Simulation summary

Crystal; Symmetry; Functional; Result; experiment
orthorhombic ZnGeN2; C222; HSE; "calculated minimum direct band gap 2.87 eV; calculated band gap including spin-orbit coupling 2.87 eV; calculated density 6.09 g/cc; energy relative to the most stable decomposition products 25 meV per atom"; ZnGeN2 (Pna21): band gap = 3.2 eV (powder, diffuse reflectance at room temperature)
B1 CaS; -; HSE; calculated minimum direct band gap 4.30 eV; smallest direct gap = 5.34 eV (NaCl structure, 2 K, at X)
Cu2HgSiTe2S2; C2; HSE; "calculated minimum direct band gap 1.01 eV; calculated band gap including spin-orbit coupling 0.95 eV"; -
In3AlO6; Pna21; HSE; "calculated minimum direct band gap 3.19 eV; calculated band gap including spin-orbit coupling 3.19 eV"; -
tetragonal Zn2GaPN4; I-4; r²SCAN; calculated minimum direct band gap 3.39 eV; -
rhombohedral Ba2YBiO6; R-3; HSE; "calculated minimum direct band gap 3.99 eV; calculated band gap including spin-orbit coupling 4.03 eV; calculated density 7.07 g/cc; energy relative to the most stable decomposition products -80 meV per atom"; -
rhombohedral WBS3; R3m; HSE06+D3; "calculated minimum direct band gap 2.66 eV; calculated band gap including spin-orbit coupling 1.48 eV; calculated density 6.32 g/cc; energy relative to the most stable decomposition products 14 meV per atom"; -
tetragonal Cs6K2Au5Br3; P4/mmm; HSE; "calculated minimum direct band gap 1.56 eV; calculated band gap including spin-orbit coupling 0.60 eV"; -